Simulation summary

[r²SCAN] omeiite (OsAs2): high-frequency dielectric constant ε∞ (r2SCAN) = 17.89
[r2SCAN+rVV10] TiNbIn (space group I4mm): formation energy = -0.11 eV atom⁻¹
[r²SCAN] Ca4Ga2As2S3 (space group P-6m2): cell volume per atom = 23.2 A^3/atom
[r2SCAN+rVV10] BaCu4As2 (space group Cmmm): energy width of the hyperbolic regime = 0.00 eV, CIELAB chroma C*ab = 5, L* value = 69, CIE a* = -4, CIELAB yellow-blue coordinate b* = 3, minimum plasma energy over polarizations = 2.99 eV
[r²SCAN] SrZnGeO4 (space group I-4): maximum electromechanical coupling coefficient k_t² = 3.4 %, maximum longitudinal piezoelectric strain coefficient = 8.0 pC/N, highest longitudinal piezoelectric stress constant = 0.57 C m⁻², highest longitudinal piezoelectric g constant = 91.4 mV m/N, dh = 0.0 pC/N, largest shear piezoelectric strain constant = 19.6 pC/N
[r²SCAN] KBiTe2 (space group R-3m): largest principal effective mass of holes = 14.34 m_0, separation ΔE between the top valence band and the next lower band at the hole band edge = 0.44 eV, minimum interband spacing to the next-higher band over near-edge electron states = 0.67 eV, minimum VB1–VB2 splitting over states near the VBM = 0.06 eV, Nv*K* (electrons, r2SCAN) = 1.6
[PBE0] CaTa2O6 (space group P-31m): calculated smallest direct gap = 6.70 eV, calculated band gap including spin-orbit coupling = 6.67 eV, theoretical density = 6.87 g/cm^3; vs experimental value: CaTa2O6 (phase not stated): band gap 4.0 eV
[a constant relaxation time in r2SCAN with spin-orbit coupling] BaBe2P2 (space group I4/mmm), temperature: 600, doping: 20: n-type Seebeck coefficient S (CRTA, n = 10²⁰ cm⁻³, T = 600 K) = -176 μV K⁻¹, S (p-type, 10²⁰ cm⁻³, 600 K, constant τ) = 207 μV K⁻¹
[PET-MAD, harmonic (on a structure that the potential relaxed and DFT didn't)] LiSrSb (space group P63/mmc), element: Sr: lowest Γ-point optical phonon frequency from a machine-learned potential (negative if imaginary) = 80 1/cm, highest zone-centre mode wavenumber from an ML force field neglecting LO/TO splitting = 358 1/cm, lowest phonon frequency at cell-doubling wavevectors from a machine-learning potential (negative if imaginary) = -11 1/cm, highest phonon wavenumber calculated with a machine-learning force field = 377 1/cm
[PBEsol] YNi2Si2 (space group I4/mmm): electrical resistivity due to phonon scattering at 300 K along the least resistive direction = 11.60 μΩ·cm, resistivity anisotropy ρ_max/ρ_min = 1.77, resistivity due to phonon scattering at 77 K, calculated with Ziman's formula = 2.22 μΩ·cm, phonon-limited temperature coefficient of resistivity α (300 K) = 0.38 % per K, τ_Drude(300 K) = 11.8 fs, unscreened plasma energy ħω_p calculated with the PBEsol functional = 5.04 eV
[r²SCAN] Ba2CePtO6 (space group Fm-3m): cell volume per atom = 15.0 A^3/atom; vs experimental value: volume 14.86 Å³/atom (diffraction)
[r²SCAN] HgCdI4 (space group Pban): average in-plane electron effective mass (r2SCAN) = 0.26 m_0